{"compound": "Eu5Rh2", "space_group": "C2/c", "method": "r2SCAN+rVV10", "volume [A^3/atom]": 28.6}
{"compound": "MgAu₂", "space_group": "Cmcm", "method": "r2SCAN meta-GGA", "volume [A^3/atom]": 17.4}
{"compound": "HfSi₂O₆", "space_group": "C2/c", "method": "r2SCAN meta-GGA", "volume [A^3/atom]": 12.7}
{"compound": "MnNi₅", "space_group": "Cmmm", "method": "r2SCAN meta-GGA", "volume [A^3/atom]": 11.0}
{"compound": "RuCd₈In₁₅Ge₈As₃₂", "space_group": "I4̄", "method": "r2SCAN+rVV10", "volume [A^3/atom]": 26.3}
{"compound": "Mg8Sn8Sb15S", "space_group": "C2", "method": "HSEsol", "volume [A^3/atom]": 33.2}
{"compound": "monoclinic LaVO₄", "method": "r2SCAN+rVV10", "volume [A^3/atom]": 13.8, "measured": "volume = 13.91 Å³/atom (diffraction)"}
{"compound": "In32AsP31", "space_group": "P-43m", "method": "r2SCAN+rVV10", "volume [A^3/atom]": 25.6}